Mo$_{2}$Ru$_{4}$IrAl (space group R$\bar{3}$m) by DFT-PBEsol (remark: without LO-TO splitting) → highest zone-center phonon 467 cm⁻¹
Ga$_{3}$Al$_{2}$N$_{2}$As$_{3}$ (space group R3m) by DFT-r2SCAN (remark: without LO-TO splitting) → highest zone-center phonon 692 cm⁻¹
Na2TlInI4 (space group P2/m) by DFT-r2SCAN (remark: without LO-TO splitting) → highest zone-center phonon 133 cm⁻¹
MgTiRuIr (space group F$\bar{4}$3m), +2% biaxial strain in the (111) plane by DFT-PBEsol (remark: without LO-TO splitting) → highest zone-center phonon 356 cm⁻¹
Ge2In2Te5 (space group P-3m1) by r2SCAN+rVV10 (remark: without LO-TO splitting) → highest zone-center phonon 192 cm⁻¹
K$_{2}$SF$_{6}$ (space group Fm$\bar{3}$m) by PET-MAD-S 1.6 (machine-learned potential) (remark: without LO-TO splitting) → highest zone-center phonon 511 cm⁻¹
aluminium oxide (space group P6$_{3}$/mmc), at 12 GPa by DFT-r2SCAN (remark: without LO-TO splitting) → highest zone-center phonon 929 cm⁻¹; vs lab value: Al2O3 (corundum, R-3c) at ambient pressure: highest zone-centre phonon = 751 cm⁻¹ (ceramic, Raman backscattering)
KAgMgS$_{2}$ (space group P2/c) by DFT-r2SCAN (remark: without LO-TO splitting) → highest zone-center phonon 384 cm⁻¹
NaIn$_{2}$SbTe$_{2}$ (space group I$\bar{4}$m2) by PET-OMAD-S (machine-learned potential) (remark: without LO-TO splitting) → highest zone-center phonon 185 cm⁻¹
Pb$_{2}$CdSnS$_{4}$ (space group R$\bar{3}$m) by PET-OMat-S (machine-learned potential) (remark: without LO-TO splitting) → highest zone-center phonon 239 cm⁻¹
TiMnCoGe (space group F$\bar{4}$3m) by DFT-HSE06 (remark: without LO-TO splitting) → highest zone-center phonon 316 cm⁻¹
AuGa (space group P6$_{3}$/mmc) by MACE-MPA-0 (machine-learned potential) (remark: without LO-TO splitting) → highest zone-center phonon 140 cm⁻¹